Compound & Symmetry & System & Method & Remark & Result & lab value \\
\hline
Ag$_{5}$Ga$_{3}$ & C2/m, no. 12 & - & PET-OMat-S (machine-learned potential) & - & formation enthalpy -0.02 eV atom⁻¹ & - \\
MgCdZn$_{4}$O$_{6}$ & P3m1, no. 156 & - & SevenNet-l3i5 (machine-learned potential) & - & modulus of rigidity (Hill average) 34.19 GPa; modulus of elasticity (Hill average) 93.80 GPa; elastic constant C$_{11}$ 179.0 GPa; elastic constant C$_{12}$ 93.50 GPa; elastic constant C$_{13}$ 84.45 GPa; elastic constant C$_{33}$ 217.3 GPa & - \\
BaSrAgSb & F$\bar{4}$3m, no. 216 & - & HLE17 & - & photon energy at which the absorption coefficient reaches 10 μm⁻¹ 0.869 eV; power reflection coefficient at 589 nm 29.68 %; optical constant n at 589 nm 2.886; extinction coefficient at 589 nm 1.147; optical constant n at 193 nm 1.009; extinction coefficient at 193 nm 1.285 & - \\
Hf$_{4}$NbN$_{4}$ & I4/m, no. 87 & - & LDA & - & DOS near E$_{F}$ (about ±0.2 eV) 0.339 states/eV per atom & - \\
SnCN$_{2}$ & P6$_{3}$/mmc, no. 194 & - & PBEsol & - & DOS near E$_{F}$ (about ±0.2 eV) 0.059 states/eV per atom & - \\
Zr5TaSi4 & P4/m & - & SCAN & doubtful: it includes the strain energy of another functional's geometry & formation enthalpy -0.88 eV atom⁻¹ & - \\
SrTe$_{3}$ & P$\bar{4}$2$_{1}$m, no. 113 & - & PBEsol & - & Debye temperature from elastic constants 195.3 K & - \\
C$_{28}$H$_{16}$N$_{2}$ & C2/c, no. 15 & at p = 6 GPa & LDA & - & atomic volume 7.7 Å3/atom & C28H16N2 (C2/c) at ambient pressure: volume = 10.38 Å³/atom (190 K, diffraction) \\
cubic BaZrO$_{3}$ & Pm$\bar{3}$m, no. 221 & under biaxial strain of -3% in the (110) plane & SevenNet-l3i5+D3(BJ) (machine-learned potential) & - & atomic volume 14.6 Å3/atom & unstrained BaZrO3 (Pm-3m): volume = 14.73 Å³/atom (diffraction) \\
MgHgTe$_{2}$ & Pmn2$_{1}$, no. 31 & -0.75% [010] uniaxial strain & HSE06 & - & theoretical band gap 1.31 eV & - \\
CdSc2O4 & P-42m & - & TM & - & CBM effective mass 0.46 m₀ & - \\
Yb4SiSe3 & Cmmm & - & HSE06 & - & DOS near E$_{F}$ (about ±0.4 eV) 0.727 states/eV per atom & - \\
Cd2Hg2S3Se & Pm & -2.25% biaxial strain in the (010) plane, other dimensions held & PBEsol & - & strain energy 11.63 meV atom⁻¹; average in-plane stress (tensile positive) -3.193 GPa & - \\
HfTi$_{3}$O$_{8}$ & P422, no. 89 & - & PBEsol & - & photon energy at which the absorption coefficient reaches 10 μm⁻¹ 3.100 eV; power reflection coefficient at 589 nm 23.89 %; optical constant n at 589 nm 2.912; extinction coefficient at 589 nm 0.003; optical constant n at 193 nm 2.288; extinction coefficient at 193 nm 1.884 & - \\
epsilon-In$_{2}$S$_{3}$ & - & +1% [11$\bar{2}$0] uniaxial strain & SCAN0 & - & theoretical band gap 2.40 eV & unstrained In2S3 (I41/amd): band gap = 2.1 eV \\
Cd$_{2}$Al$_{2}$SiGeO$_{8}$F$_{2}$ & C2, no. 5 & - & rev-vdW-DF2+U & - & CBM effective mass 0.35 m₀ & - \\
CoF$_{3}$ & Pm$\bar{3}$m, no. 221 & - & MACE-MPA-0 (machine-learned potential) & - & bulk elastic modulus 68 GPa & - \\
MnAu$_{3}$ & Pm$\bar{3}$m, no. 221 & - & PBEsol & not the ground state & elastic constant C$_{12}$ 143.8 GPa; elastic constant C$_{44}$ 35.12 GPa; largest atomic spin magnetic moment 4.050 μB; Poisson's ratio (Hill) 0.420; longitudinal acoustic velocity (polycrystalline average) 3.420 km s⁻¹; polycrystalline transverse sound velocity 1.271 km s⁻¹ & - \\
ScMn$_{2}$Al$_{5}$ & I4/mmm, no. 139 & under biaxial strain of +0.8% in the (001) plane & PBEsol & - & DOS near E$_{F}$ (about ±0.4 eV) 0.464 states/eV per atom; largest atomic spin magnetic moment 2.212 μB; strain energy 1.527 meV atom⁻¹; average in-plane stress (tensile positive) 1.989 GPa & - \\
Ti$_{3}$Nb$_{3}$CN$_{5}$ & P3m1, no. 156 & - & AM05 & - & theoretical band gap 0.00 eV & - \\
Sc2VAsO8 & Amm2 & on the lattice of Sc2NbVO8 & HSE06 & - & theoretical band gap 4.78 eV & - \\
AuCu$_{2}$Al & F$\bar{4}$3m, no. 216 & - & PBEsol & - & formation enthalpy -0.24 eV atom⁻¹ & - \\
PtTa2S4Se2 & C2/m & - & r2SCAN+D3(BJ) & - & DOS near E$_{F}$ (about ±0.2 eV) 0.138 states/eV per atom & - \\
Ir3Te4 & R-3m & -1.6% biaxial strain in the (11-20) plane & r2SCAN & - & atomic volume 23.4 Å3/atom & - \\
Mn$_{4}$PdAl$_{5}$ & P4/mmm, no. 123 & - & MVS & - & magnetic moment 1.15 μ_B/atom & - \\
C4H12P10S8 & P-1 & at 2 GPa & rVV10 & - & CBM effective mass 1.09 m₀ & - \\
Sr$_{3}$Ag$_{2}$Zn$_{2}$P$_{4}$ & P$\bar{3}$m1, no. 164 & (10$\bar{1}$0)-plane biaxial strain: +2.4%, cell clamped out of plane & PET-OMat-S (machine-learned potential) & - & strain energy 10.58 meV atom⁻¹; average in-plane stress (tensile positive) 2.901 GPa & - \\
HgZnSeTe & Pmm2 & - & HSE06 & - & theoretical E$_{g}$ (direct) 0.684 eV & - \\
Al7Sb5As2 & R3m & - & MACE-MPA-0 (machine-learned potential) & - & bulk elastic modulus 57 GPa & - \\
PbHfS3 & R3c & -1.6% biaxial strain in the (0001) plane & vdW-DF3-opt2 & - & theoretical E$_{g}$ (direct) 1.274 eV & - \\
Ti3NbCu2 & P4/mmm & - & WC+SOC & - & theoretical band gap 0.00 eV & - \\
HgHO & C2/m, no. 12 & - & HSE06+D3(BJ) & - & theoretical E$_{g}$ (direct) 0.752 eV & - \\